DFT results

With DFT-LDA, we obtain for BaSb2 (space group P21/m) (+3% biaxial strain in the (001) plane) a density of states within about 0.2 eV of the Fermi level of 0.163 states/eV per atom, an energy relative to the unstrained cell of 10.74 meV/atom and a mean in-plane stress, positive in tension of 1.737 GPa.

With DFT (PBE), we obtain for PrMnCu10 (space group Cmmm) a formation energy of -0.04 eV/atom.

With DFT (PBE), we obtain for IrO2 (space group P42/mnm) a density of 11.42 g/cm³, a mean distance to the nearest neighbour of 1.975 Å, a lattice constant a of 4.529 Å, a lattice constant c of 3.180 Å and a mean distance from the Ir site to its 6 nearest neighbours of 1.997 Å. Experimentally, it has a density of 11.655 g/cm³ and a = 4.49, c = 3.14 Å (rutile).

With PBE0@PBE, we obtain for Sr$_{3}$GaPO$_{7}$ (space group P6$_{3}$mc, no. 186) a calculated band gap of 5.37 eV.

With DFT (PBE), we obtain for rhombohedral aluminum carbide (+4.5% biaxial strain in the (0001) plane, other dimensions held) (remark: without LO-TO splitting) a highest zone-center phonon of 825 cm-1. Measurements on Al4C3 (R-3m) find a highest zone-centre phonon of 864 cm⁻¹ (the highest of six Raman-active modes, at room temperature, by Raman spectroscopy, on a powder).

Calculations on hexagonal barium titanium sulfide (space group P6$_{3}$/mmc, no. 194) with WC yield a volume of 22.1 Å³/atom. Measurements on it find a volume of 22.92 Å³/atom (diffraction).

With CHGNet 0.3.0 (machine-learned potential), we obtain for TaGe2 (space group P6222) (+1.5% biaxial strain in the (0001) plane) a volume of 16.7 Å³/atom. Experimentally, unstrained TaGe2 (P6222) has a volume of 15.79 Å³/atom (diffraction).

With DFT (PBEsol), we obtain for SnSi$_{2}$CGe$_{2}$ (space group Imm2, no. 44) (remark: doubtful: the k-mesh, or the interpolation on it, may be too coarse) a density of states within about 0.2 eV of the Fermi level of 0.237 states/eV per atom.

Calculations on Bi$_{4}$O$_{3}$Se$_{3}$ (space group C2, no. 5) with r2SCAN+D3(BJ)-ATM yield an electron effective mass of 0.32 m_e.

With TPSS, we obtain for Au2Bi (space group Fd-3m) (at 1 GPa) a volume of 21.2 Å³/atom. Experiment gives Au2Bi (Fd-3m) at ambient pressure a volume of 20.87 Å³/atom (diffraction).

With HSE06@PBE, we obtain for HfZrGe$_{2}$O$_{8}$ (space group I$\bar{4}$, no. 82) (-1% biaxial strain in the (001) plane) a calculated band gap of 6.01 eV.

With r2SCAN meta-GGA, we obtain for α-zinc thioaluminate (remark: without LO-TO splitting) a highest zone-center phonon of 442 cm-1.